DFT results

trigonal ordered Si$_{0.5}$Ge$_{0.5}$ in No. 156 (at p = 6 GPa) was studied in GFN1-xTB (tight binding), where its average volume per atom equals 21.7 Å³/atom.
Within PBEsol, monoclinic AuKRbAs in No. 11 ((010) biaxial strain, ε$_∥$ = -2.25%, ε$_⊥$ = 0) is found to have a calculated E$_g$ of 0.85 eV.
β-NaFeO2-type magnesium tin nitride was studied in r2SCAN, where its highest Γ-point phonon frequency of the simulation cell equals 671.1 cm⁻¹.
Within vdW-DF3-opt1, Ta4WMo in P4/mmm is found to have a lowest optical phonon frequency at Γ (imaginary shown as negative) of 47.04 cm⁻¹.
tetragonal AlNaCs$_2$BrF$_5$ in No. 107 was studied in LDA, where its CBM effective mass equals 0.59 mₑ.
Within MACE-MPA-0 (machine-learned potential), delafossite CuLaO$_2$ is found to have an average volume per atom of 18.4 Å³/atom. In the lab, CuLaO2 (R-3m) shows a volume of 18.10 Å³/atom (diffraction).
tetragonal CrVMoTaC$_2$ in No. 99 (+2% strain along the [110] axis, no transverse cell relaxation) was studied in LDA+SOC, where its average DOS within approximately ±0.2 eV of the Fermi level equals 0.555 states/eV per atom.
Within PBEsol, monoclinic Al$_3$Mg$_3$Sb$_3$SO$_2$ in No. 8 (remark: doubtful: the cell's symmetry or starting geometry may have kept it from a lower structure) is found to have a lowest optical phonon frequency at Γ (imaginary shown as negative) of 48.98 cm⁻¹.
Within SevenNet-l3i5 (machine-learned potential), tetragonal RhCo$_4$ in No. 87 (under biaxial strain of +2% in the (001) plane) is found to have an average volume per atom of 11.5 Å³/atom.
Cd2SeTe in I-42d was studied in HSE06 (remark: without LO-TO splitting), where its highest-frequency Γ mode without LO–TO splitting equals 176 cm⁻¹.
cubic KCsS in No. 216 was studied in WC (remark: doubtful), where its direction-averaged hole mass m$_h$ (harmonic mean) equals 2.351 mₑ.
rhombohedral Al$_2$Ga$_5$P$_3$Sb$_4$ in No. 160 (at p = 4.5 GPa) was studied in GAM, where its average volume per atom equals 24.6 Å³/atom.